Computed values

optPBE-vdW predicts that CsCu₂VS₄ in Ama2 has an E_f of -0.99 eV/atom.
r²SCAN gives Zn₂SSe in P3m1 (biaxial ε∥ = +0.5%, (0001) plane) an a-axis lattice constant of 3.920 Å, a c of 6.394 Å, a ρ of 4.718 g/cm^3, an average nearest-neighbour interatomic distance of 2.368 Å, a smallest first-neighbour distance of selenium of 2.429 Å and a maximum distance from Se to its first-shell neighbors of 2.457 Å.
r²SCAN predicts that HfCoV₂Ge₂ in I4mm has a mean atomic volume of 15.1 Å^3/atom.
GGA-PBEsol gives InGa₂Al₂P₅ in R3m an E_f of -0.42 eV/atom.
r²SCAN predicts that ZrFeNiSi₂ in I4̄m2 (remark: without LO-TO splitting) has a highest optical phonon frequency at Γ of 509 cm-1.
HSE12 predicts that rutile vanadium(IV) oxide in P4₂/mnm (in the unit cell of CrO₂) has a net magnetic moment μ of 0.33 μ_B/atom.
In experiments on unstrained Ga2S3 (γ, F-43m), the electronic permittivity is 5.8 (298 K, infrared reflectivity). r²SCAN predicts that α′-gallium sesquisulfide in Cc (ε_biax = +2.4% in the (001) plane, all other strains zero) has a minimum optical phonon frequency ω_min at the Γ point (imaginary modes negative) of 74.50 cm-1, a mean clamped-ion dielectric constant of 5.307 and a zero-frequency electronic refractive index (directional average) of 2.304.
HSE06+BSE gives Mg₅ZnO₆ in P3̄m1 a binding energy of the first direct exciton of 0.613 eV and a n(589 nm) with excitonic effects of 1.859.
HSE predicts that Cs2CaSe2 in Ibam has a theoretical bandgap of 3.09 eV.
HISS predicts that BaNi₂Si₂O₇ in I4/mmm (remark: not the ground state) has a net magnetic moment μ of 0.33 μ_B/atom.
LAK predicts that Pt₂CuAl in P4/mmm has an E_f of -0.72 eV/atom.
r²SCAN gives MgCd₂SeTe₂ in Cm (under an applied pressure of 4 GPa) (remark: without LO-TO splitting) a highest optical phonon frequency at Γ of 319 cm-1.
As measured, NiB (Cmcm) has a resistivity of 50 μΩ cm (298 K) and a resistivity of 50 μΩ cm (295 K). GGA-PBEsol gives NiB (nickel monoboride) in I4₁/amd an e-ph resistivity at 300 K (I ∥ ab) of 27.49 micro-ohm cm, a ρc (phonon-limited, 300 K) of 41.94 micro-ohm cm, an electron-phonon coupling parameter of 0.473 and an electron mean free path (EMFP) at 300 K of 3.865 nm.
r2SCAN+rVV10 predicts that chalcopyrite cadmium tin diarsenide (biaxial ε∥ = -1%, (100) plane) has a mean atomic volume of 27.7 Å^3/atom.
HSE gives Mg₂Bi₂O₇ in C2/m an elastic Debye temperature θD of 296.6 K.
MS2 gives Ga₃In₂N₄Sb in Imm2 a N(E) within ~0.2 eV of EF of 0.119 states/eV per atom.